Simulation summary

TiSi (Cmmm) | r2SCAN | mean density of states in a window of roughly ±0.2 eV centred on EF: 0.546 states/eV per atom | average band velocity magnitude at EF: 4.751 10⁵ m/s
CoGeNiSi(010) surface (Pmc2_1), 11.6 Å film | LDA (remark: doubtful: it includes the strain energy of another functional's geometry) | specific surface energy: 2.47 J/m^2
Sb2Se2Te (R3m), 2D sheet, 3 layers | HSE03 (remark: doubtful) | VBM depth below vacuum: 4.36 eV
lautite (AsCuS) (Pnma) | LDA (remark: doubtful: it includes the strain energy of another functional's geometry) | ΔEf: -0.23 eV/atom; vs experiment: formation enthalpy -64.3 kJ/mol (at 298 K, by electromotive force measurements)
HfSSe3Sn (P3m1), neutral V(Hf) defect, 24-atom cell | r²SCAN+D3(BJ) (remark: doubtful: the moment doesn't fit the electron count, so bands are partly filled on this k-mesh) | total spin magnetic moment of the cell: 0.555 μB | max. atomic spin moment ms: 0.124 μB
YRh2 (Fd-3m), La substituting for Y, 25% La | PBEsol | mean density of states in a window of roughly ±0.4 eV centred on EF: 0.698 states/eV per atom
ScMn2S3 (Immm) | PET-OMat-S (machine-learned potential) | transverse sound velocity vt of the polycrystalline aggregate: 3.324 km s⁻¹ | θD from the mean sound velocity: 426.1 K
WMo3S5Se3 (Cm) | PBE0 | calculated width of the largest electronic gap close to EF: 2.034 eV | calculated E_LUMO − E_HOMO: 2.034 eV
TiNbRu4Al2 (P4/mmm), Ga substituting for Al (site 1 of 2), 1 in 8 | r2SCAN | length of lattice vector a: 4.319 Å | lattice parameter c: 6.106 Å | avg. dopant–NN distance (8 neighbors): 2.646 Å | volume change per atom: 0.054 %
WMoTeS3, sheet | Stillinger-Weber (force field) | ΔE_mix vs. isostructural 2D WMoS4 and 2D WMoTe4: 23.89 meV per atom
Bi3SbSe3Te3 (P1), Pb(Bi) defect (site 1 of 3), 1 in 9 | PBE+D3(BJ) (remark: doubtful) | substitution energy: 0.13 eV
Mn (Fm-3m), (311) surface, 13.6 Å film | PBE (remark: doubtful: it includes the strain energy of another functional's geometry) | specific surface energy: 3.10 J/m^2
rock-salt magnesium sulfide(001) surface (Fm-3m), 7.8 Å film | PBE (remark: doubtful: it includes the strain energy of another functional's geometry) | specific surface energy: 0.39 J/m^2
corderoite (Cl2Hg3S2), Se(Cl) defect, 25% Se | r2SCAN | total spin magnetic moment of the cell: 1 μB | max. atomic spin moment ms: 0.471 μB
CoFeNiPt (Pmmm), Pd(Ni) defect, 12.5% Pd | PBEsol | length of lattice vector a: 3.607 Å | length of lattice vector b: 3.630 Å | lattice parameter c: 3.684 Å | avg. dopant–NN distance (12 neighbors): 2.618 Å | volume change per atom: 1.270 %
Ti3Se4 (P63/m) | PBE | mean density of states in a window of roughly ±0.4 eV centred on EF: 0.563 states/eV per atom
zinc-blende CdS (F-43m) | HSEsol | calculated smallest direct gap: 1.911 eV; vs experiment: band gap 2.5 eV (cubic, direct)
CdHgTe4Zn2 (I-4) | PBEsol | calculated width of the largest electronic gap close to EF: 0.481 eV | calculated E_LUMO − E_HOMO: 0.481 eV
cesium hexachlororhenate (Fm-3m), Ga(Re) defect, 1 in 4 | vdW-DF2 | total spin magnetic moment of the cell: 8 μB | max. atomic spin moment ms: 1.967 μB
Li2Zn (Cm) | PBE | mean density of states in a window of roughly ±0.4 eV centred on EF: 0.376 states/eV per atom
MnP-type palladium monogermanide | MS2 | mean density of states in a window of roughly ±0.4 eV centred on EF: 0.280 states/eV per atom
rhombohedral bismuth(0001) surface, 15.3 Å film | LDA (remark: doubtful) | mean density of states in a window of roughly ±0.2 eV centred on EF: 0.136 states/eV per atom
silicon carbide (Imm2), In(Si) defect (site 2 of 3), 1 in 15 | PBE | length of lattice vector a: 3.134 Å | length of lattice vector b: 15.34 Å | lattice parameter c: 4.693 Å | avg. dopant–NN distance (3 neighbors): 2.238 Å | volume change per atom: 2.386 %
Sn2Si6C7Ge (P3m1), P substituting for C (site 5 of 7), 14.3% P | PBE+D3(BJ) (remark: doubtful) | mean density of states in a window of roughly ±0.4 eV centred on EF: 0.204 states/eV per atom
zinc-blende tin carbide | PBEsol | cell volume per atom: 16.1 Å3/atom
Ga5AlAsSb5 (Pmm2), neutral Ga interstitial, 24-atom cell, from the pure elements | PET-MAD-S 1.6 (machine-learned potential) | formation energy E_f: 1.82 eV
ReTa (Cmmm), Sc(Ta) defect, 1 in 16 | LDA | mean density of states in a window of roughly ±0.4 eV centred on EF: 0.522 states/eV per atom
Ga3As2Sb (P3m1), Se substituting for Sb, 1 in 4 | RPBE (remark: doubtful: it includes the strain energy of another functional's geometry) | substitution energy: -0.43 eV
Ge3N8Si3 (P-6), neutral N(Si) defect, 28-atom cell | PBE | average nearest-neighbor outward relaxation at the defect site: -0.012 Å | largest host-atom relaxation distance: 0.334 Å
orthorhombic platinum silicide(100) surface, 11.1 Å film | PET-MAD-S 1.6 (machine-learned potential) | specific surface energy: 1.48 J/m^2
Ba2O9SrTi3 (Amm2), N(O) defect (site 3 of 5), 11.1% N | rSCAN | total spin magnetic moment of the cell: 1 μB | max. atomic spin moment ms: 0.554 μB
samarium monotelluride (P6_3/mmc) | LDA | cell volume per atom: 31.7 Å3/atom